Simulation summary

Within PBEsol, Hf3NbN4 [#12] (+2.4% biaxial strain in the (010) plane) is found to have an a of 10.70 Å, a lattice parameter b of 3.104 Å, a cell parameter along the c axis of 5.649 Å, a theoretical density of 12.32 g/cm3, a mean nearest-neighbour (NN) spacing of 2.234 Å and a shortest N–neighbor distance in the first coordination shell of 2.221 Å. Experiment gives RuO2 (P42/mnm) at ambient pressure a density of 7.05 g/cm³. Experiment gives RuO2 (rutile, P42/mnm) at ambient pressure a = 4.492, c = 3.106 Å (295 K). rutile-type RuO2 (at 3 GPa) was studied in PBEsol, where its a equals 4.449 Å, its cell parameter along the c axis equals 3.088 Å, its theoretical density equals 7.231 g/cm3, its mean nearest-neighbour (NN) spacing equals 1.926 Å and its shortest distance between ruthenium and a neighbouring atom equals 1.926 Å. Within PBE, Hf2TiN3 [#139] is found to have an a of 3.151 Å, a cell parameter along the c axis of 13.44 Å, a theoretical density of 11.12 g/cm3, a mean nearest-neighbour (NN) spacing of 2.186 Å, a shortest Hf–neighbor distance in the first coordination shell of 2.142 Å and a longest Hf bond length in the first coordination shell of 2.327 Å. CaPb2 [#194] (-2% biaxial strain in the (0001) plane) was studied in r²SCAN, where its a equals 5.360 Å, its cell parameter along the c axis equals 7.595 Å, its theoretical density equals 7.987 g/cm3, its mean nearest-neighbour (NN) spacing equals 3.260 Å, its shortest Ca–neighbor distance in the first coordination shell equals 3.495 Å and its longest Ca bond length in the first coordination shell equals 3.798 Å. Co6Pd [P-3m1] (+0.75% biaxial strain in the (0001) plane) was studied in PBEsol, where its a equals 2.538 Å, its cell parameter along the c axis equals 28.06 Å, its theoretical density equals 9.762 g/cm3, its mean nearest-neighbour (NN) spacing equals 2.432 Å, its shortest Pd–neighbor distance in the first coordination shell equals 2.538 Å and its longest Pd bond length in the first coordination shell equals 2.632 Å. ordered Sn0.1Si0.4Ge0.5 [#119] (-3.6% biaxial strain in the (001) plane) was studied in PBE, where its a equals 3.896 Å, its cell parameter along the c axis equals 29.36 Å, its theoretical density equals 4.428 g/cm3, its mean nearest-neighbour (NN) spacing equals 2.420 Å, its shortest Ge–neighbor distance in the first coordination shell equals 2.394 Å and its longest Ge bond length in the first coordination shell equals 2.589 Å. Within PBE, Dy9Cr4P [#194] is found to have an a of 9.006 Å and a cell parameter along the c axis of 9.563 Å. CaPbTe2 [#123] was studied in PBE, where its a equals 4.594 Å, its cell parameter along the c axis equals 6.488 Å, its theoretical density equals 6.095 g/cm3, its mean nearest-neighbour (NN) spacing equals 3.244 Å, its shortest Pb–neighbor distance in the first coordination shell equals 3.244 Å and its longest Pb bond length in the first coordination shell equals 3.248 Å. Within PBE+D3(BJ), ordered WS1.25Se0.75 [#8] (Cm order with 45% unlike pairs) is found to have an a of 12.88 Å, a lattice parameter b of 6.406 Å, a cell parameter along the c axis of 5.547 Å, a theoretical density of 8.582 g/cm3, a mean nearest-neighbour (NN) spacing of 2.438 Å and an angle between the a and c axes of the conventional cell of 106.7 °. Ta2NbN3 [Ima2] was studied in LDA, where its a equals 5.750 Å, its lattice parameter b equals 8.930 Å, its cell parameter along the c axis equals 5.158 Å, its theoretical density equals 12.46 g/cm3 and its mean nearest-neighbour (NN) spacing equals 2.062 Å. Within PBE, Dy6Mn23Ge [Fm-3m] is found to have an a of 12.31 Å. ordered Hf0.5Zr0.5Se2 [#119] was studied in PBEsol, where its a equals 5.269 Å, its cell parameter along the c axis equals 10.92 Å, its theoretical density equals 6.417 g/cm3, its mean nearest-neighbour (NN) spacing equals 2.631 Å, its shortest Hf–neighbor distance in the first coordination shell equals 2.626 Å and its longest Hf bond length in the first coordination shell equals 2.636 Å. Measurements on InN (P63mc) find a = 3.54, c = 5.705 Å (hexagonal) and a density of 6810 kg/m³ (wurtzite, 300 K). Within r²SCAN, hexagonal InN is found to have an a of 3.551 Å, a cell parameter along the c axis of 5.728 Å, a theoretical density of 6.839 g/cm3, a mean nearest-neighbour (NN) spacing of 2.163 Å, a shortest N–neighbor distance in the first coordination shell of 2.163 Å and a longest N bond length in the first coordination shell of 2.173 Å. When AlCl3 (C2/m) is measured, a = 5.914, b = 10.234, c = 6.148 Å (diffraction structure refinement, on the paper's own axes). When unstrained AlCl3 (D015, C2/m) is measured, the density is 2.44 g/cm³. AlCl3 [#12] (+1.5% biaxial strain in the (001) plane) was studied in PBE+D3(BJ), where its a equals 6.033 Å, its lattice parameter b equals 10.44 Å, its cell parameter along the c axis equals 6.178 Å, its theoretical density equals 2.399 g/cm3, its mean nearest-neighbour (NN) spacing equals 2.343 Å and its shortest Cl–neighbor distance in the first coordination shell equals 2.343 Å. Measurements on unstrained BaGeF6 (BaSiF6 type, R-3m) find a = 7.3, c = 7.11 Å. Measurements on unstrained BaGeF6 (R-3m) find a density of 4.56 g/cm³. BaGeF6 [#166] (+1.6% biaxial strain in the (0001) plane) was studied in PBE, where its a equals 7.617 Å, its cell parameter along the c axis equals 7.161 Å, its theoretical density equals 4.485 g/cm3, its mean nearest-neighbour (NN) spacing equals 1.969 Å, its shortest F–neighbor distance in the first coordination shell equals 1.838 Å and its longest F bond length in the first coordination shell equals 1.838 Å. Within r²SCAN, LaHfNO2 [#51] is found to have an a of 5.924 Å, a lattice parameter b of 3.973 Å, a cell parameter along the c axis of 5.948 Å, a theoretical density of 8.621 g/cm3, a mean nearest-neighbour (NN) spacing of 2.149 Å and a shortest O–neighbor distance in the first coordination shell of 2.034 Å.